{"compound": "AlBa2Si2Zn", "space_group": "P-6m2, hexagonal", "method": "r²SCAN", "magnetic moment [μB/atom]": 0.00}
{"compound": "rock salt cobalt(II) oxide", "space_group": "Fm-3m, cubic", "method": "HSE06", "calculated bandgap [eV]": 3.52}
{"compound": "NaTlHg2F6", "space_group": "R3", "method": "r2SCAN+rVV10", "calculated bandgap [eV]": 2.37}
{"compound": "HfO2 (hafnia)", "space_group": "Pmn21, orthorhombic", "method": "HSE06", "calculated smallest direct band-gap energy E_g,dir [eV]": 5.82, "volumetric mass density [g/cm³]": 10.46, "decomposition energy ΔE_d (compound minus competing phases) [meV atom⁻¹]": 45, "lab value": "HfO2 (monoclinic, P21/c): smallest direct gap = 5.61 eV (powder, 300 K, diffuse reflectance); HfO2 (tetragonal, P42/nmc): density = 10.1 g/cm³"}
{"compound": "PrFeB4", "space_group": "Cmmm", "method": "PBE", "volumetric mass density [g/cm³]": 6.44, "decomposition energy ΔE_d (compound minus competing phases) [meV atom⁻¹]": 77, "electronic DOS g(E_F) [per eV per atom]": 0.32}
{"compound": "CCl2OPt", "space_group": "P42/m, tetragonal", "method": "r2SCAN+D4", "magnetic moment [μB/atom]": 0.00}
{"compound": "Ca2KSb2", "space_group": "I4/mmm, tetragonal", "method": "r²SCAN", "atomic volume [Å³ per atom]": 37.4}
{"compound": "HfNi5", "space_group": "P6/mmm", "method": "PBE", "formation energy per atom [eV atom⁻¹]": -0.29}